Compound  Symmetry  System  Theory  Computed E$_{gap}$ [eV]  experiment
chalcopyrite magnesium silicon phosphide  -  +1.5% biaxial strain in the (001) plane  HSE06@PBE  1.9  unstrained MgSiP2 (chalcopyrite, I-42d): band gap = 2.34 eV (UV-vis-NIR transmittance)
Ni$_2$PBr  No. 115  -  PBEsol  0.0  -
karrooite (magnesium dititanate)  -  -  LDA  2.8  band gap = 3.4 eV (pseudobrookite)
monoclinic ZrO2  P21/c  -  HSE06@PBE  5.6  band gap = 5.5 eV
monoclinic aluminum niobate  -  -  GW (G0W0 from PBE)  5.7  -
BaMg2Bi2  P-3m1  +3% biaxial strain in the (0001) plane  r²SCAN+rVV10  0.8  -
MoHfO$_5$  No. 31  +1.2% uniaxial strain along [010]  HSE06@PBE  2.4  -
GaIn$_3$P$_2$As$_2$  No. 8  -0.5% uniaxial strain along [010]  HSE06@PBE  0.8  -
TaLi$_2$SbO$_6$  No. 146  at 9 GPa  vdW-DF-cx  2.9  -
ordered Sn$_{0.25}$Ge$_{0.125}$Si$_{0.625}$  No. 6  +1.5% biaxial strain in the (100) plane  B3PW91  1.0  -
Ti$_2$Ni$_3$PtSi$_2$  No. 6  +2.4% uniaxial strain along [001], other dimensions held  PBE  0.0  -
ZnSnO$_2$  No. 166  -  PBE0@PBE  1.4  -
MoCr3O8  Cmmm  at 1.5 GPa  r2SCAN  0.0  -
CrWO$_6$  No. 6  -  HSEsol  3.1  -
AlGa$_5$As$_6$  No. 146  -  HSE06@PBE  1.4  -
GeBrI  P3m1  on the lattice of SnBrI  PBE0@PBE  3.3  -